DFT results

DFT-r2SCAN gives Mn substituting for W (site 2 of 2) in NbW2Mo2C5 (space group P3m1) (1 in 8) an average DOS within approximately ±0.4 eV of the Fermi level of 0.282 states/eV per atom.
vdW-DF2 predicts that a neutral O vacancy (site 1 of 2) in SrTiO3 (space group Amm2) (40-atom cell, from the pure elements) (remark: doubtful: it includes the strain energy of another functional's geometry) has a formation energy of 5.62 eV.
DFT-r2SCAN predicts that a (10-10)-oriented Ge6 Pb2 Si3 Sn1 surface (space group P31m, No. 157) (12.4 Å film) has a workfunction of 4.17 eV.
DFT-r2SCAN predicts that the (001) surface of HfNbO4 (space group I41/a) (5.2 Å film) has an average DOS within approximately ±0.2 eV of the Fermi level of 0.749 states/eV per atom.
PBE0@PBE predicts that Cd1 S2 Se1 Zn2 (space group P3m1, No. 156) has a calculated largest eigenvalue gap in the neighborhood of the Fermi level of 3.031 eV and a calculated E_gap (HOMO-LUMO) of 3.031 eV.
revTPSS gives a (10-10)-oriented Ga1 N3 Sc2 surface (space group P-3m1, No. 164) (10.9 Å film) an electron affinity χ of 3.18 eV.
MACE-MPA-0 (machine-learned potential) gives a (010) slab of scotlandite (lead sulphite) (5.3 Å film) a surface formation energy of 0.23 J/m^2.
EAM (force field) gives Co1 Fe3 (space group Pmma, No. 51) a K_0 of 179 GPa.
DFT-PBE predicts that a (100)-oriented rutile tungsten(IV) oxide surface (space group P4_2/mnm, No. 136) (7.5 Å film) has an average DOS within approximately ±0.2 eV of the Fermi level of 0.410 states/eV per atom.
DFT-PBEsol gives vacancy-ordered double perovskite rubidium hexachloropalladate(IV) an a of 9.837 angstrom, a theoretical density of 3.419 g/cm^3, a mean nearest-neighbour distance of 2.572 angstrom and a mean interatomic distance between rubidium and its 12 nearest neighbouring atoms of 3.481 angstrom. Experiment gives it a = 9.87 Å (cubic).
SevenNet-0 (machine-learned potential) gives Pt2SSe3 (space group Pm) (remark: doubtful: it includes the strain energy of another functional's geometry) a heat of formation of -0.36 eV per atom.
DFT-PBEsol predicts that Al1 Ga1 O3 (space group Pmn2_1, No. 31) has an a of 3.055 angstrom, a b of 4.691 angstrom, a unit-cell parameter c of 9.853 angstrom, a theoretical density of 3.403 g/cm^3, a mean nearest-neighbour distance of 1.741 angstrom and a closest atom–atom distance of 1.681 angstrom.
MACE-MPA-0 (machine-learned potential) predicts that H1 In1 O2 (space group Pmn2_1, No. 31) has a V/N of 10.4 Å³ per atom. In experiments on it, the volume is 9.80 Å³/atom (diffraction).
HSE06@PBE predicts that a (11-20)-oriented Se1 Te1 Zn2 surface (space group P3m1, No. 156) (6.2 Å film) has an electron affinity χ of 3.20 eV.
DFT-r2SCAN gives a neutral Ti vacancy in TiSiC2 (space group R3m) (28-atom cell) (remark: doubtful) a net μ_spin per cell of 2 μB.
DFT-PBEsol gives a (010)-oriented Mo2 Nb1 Ti1 surface (space group Imm2, No. 44) (8.9 Å film) (remark: doubtful: it includes the strain energy of another functional's geometry) a surface formation energy of 2.75 J/m^2.